crystal	space group	case	functional	remark	result	experimental value
Cd4Te3Se	P-43m	neutral Cd vacancy, 32-atom cell, from the pure elements	SevenNet-0 (machine-learned potential)	-	defect formation energy 1.61 eV	-
stishovite (silicon dioxide)	-	(110)-oriented surface, 8.9 Å slab	HSE06@PBE	-	theoretical lowest direct band-gap energy E_dir 5.678 eV	bulk SiO2 (P42/mnm): optical gap = 8.75 eV (single crystal, 290 K, optical absorption threshold)
MoV3O6	R3	-	WC	doubtful: it includes the strain energy of another functional's geometry	formation energy -2.14 eV atom⁻¹	-
nitratine (sodium nitrate)	R-3c	Si_N center, 25% Si doping	LAK	-	net spin magnetization integrated over the cell 0.999 Bohr magnetons; largest local spin magnetic moment μ_spin 0.296 Bohr magnetons	-